First-principles data

Calculations on tetragonal PtAg3 intermetallic [P4/mmm] with PBEsol yield a basal-plane ρλ of 7.950 10⁻¹⁶ Ω m² and a ρλ along the c-axis of 12.65 10⁻¹⁶ Ω m².

With PBEsol, we obtain for tetragonal strontium platinum phosphide SrPt3P [I4mm] a basal-plane ρλ of 16.84 10⁻¹⁶ Ω m², a ρλ along the c-axis of 8.556 10⁻¹⁶ Ω m², a Poisson's ratio (Voigt–Reuss–Hill average) of 0.343, a speed of sound (longitudinal, polycrystalline) of 4.150 km s⁻¹, an aggregate shear-wave velocity VS of 2.030 km s⁻¹ and a θD^el of 259.8 K. When SrPt3P (tetragonal distorted antiperovskite (antipolar), P4/nmm) is measured, the Debye temperature is 190 K (ceramic, calorimetric, specific heat in 9 T field).

Calculations on hexagonal MgYZn4 intermetallic [P6/mmm] with PBEsol yield a basal-plane ρλ of 12.98 10⁻¹⁶ Ω m², a ρλ along the c-axis of 9.043 10⁻¹⁶ Ω m², a Poisson's ratio (Voigt–Reuss–Hill average) of 0.279, a speed of sound (longitudinal, polycrystalline) of 4.559 km s⁻¹, an aggregate shear-wave velocity VS of 2.523 km s⁻¹ and a θD^el of 321.0 K.

Calculations on tetragonal Ti3Zn2Al intermetallic [P4/mmm] with PBEsol yield a basal-plane ρλ of 7.948 10⁻¹⁶ Ω m², a ρλ along the c-axis of 20.91 10⁻¹⁶ Ω m², a Poisson's ratio (Voigt–Reuss–Hill average) of 0.300, a speed of sound (longitudinal, polycrystalline) of 5.962 km s⁻¹, an aggregate shear-wave velocity VS of 3.186 km s⁻¹ and a θD^el of 428.5 K.

Calculations on tetragonal Ta4WMo intermetallic [P4/mmm] with PBEsol yield a basal-plane ρλ of 5.401 10⁻¹⁶ Ω m², a ρλ along the c-axis of 10.33 10⁻¹⁶ Ω m², a Poisson's ratio (Voigt–Reuss–Hill average) of 0.381, a speed of sound (longitudinal, polycrystalline) of 4.358 km s⁻¹, an aggregate shear-wave velocity VS of 1.911 km s⁻¹ and a θD^el of 250.6 K.

Calculations on tetragonal PdAu3 intermetallic [I4/mmm] with r2SCAN yield a basal-plane ρλ of 10.37 10⁻¹⁶ Ω m² and a ρλ along the c-axis of 10.44 10⁻¹⁶ Ω m².

Calculations on rhombohedral Y2AsTe [R3m] (constrained to the Sc2AsTe lattice) with PBEsol yield a basal-plane ρλ of 15.24 10⁻¹⁶ Ω m² and a ρλ along the c-axis of 65.61 10⁻¹⁶ Ω m².

Calculations on tetragonal ZrAg2 intermetallic [I4/mmm] with r2SCAN yield a basal-plane ρλ of 22.95 10⁻¹⁶ Ω m² and a ρλ along the c-axis of 76.05 10⁻¹⁶ Ω m².

With PBEsol, we obtain for tetragonal lithium copper hydride LiCuH [P4/mmm] (constrained to the LiPdH lattice) a basal-plane ρλ of 8.457 10⁻¹⁶ Ω m² and a ρλ along the c-axis of 11.13 10⁻¹⁶ Ω m².

With r2SCAN, we obtain for tetragonal HfTiZnCu intermetallic [P4mm] (constrained to the HfTiAuCu lattice) a basal-plane ρλ of 14.00 10⁻¹⁶ Ω m² and a ρλ along the c-axis of 65.72 10⁻¹⁶ Ω m².

With PBEsol, we obtain for CaRhAs [P-6m2] a basal-plane ρλ of 7.841 10⁻¹⁶ Ω m² and a ρλ along the c-axis of 20.95 10⁻¹⁶ Ω m².

Calculations on hexagonal Ni2Y2GeSi [P-6m2] with PBEsol yield a basal-plane ρλ of 14.08 10⁻¹⁶ Ω m², a ρλ along the c-axis of 6.656 10⁻¹⁶ Ω m², a Poisson's ratio (Voigt–Reuss–Hill average) of 0.311, a speed of sound (longitudinal, polycrystalline) of 5.091 km s⁻¹, an aggregate shear-wave velocity VS of 2.669 km s⁻¹ and a θD^el of 342.2 K.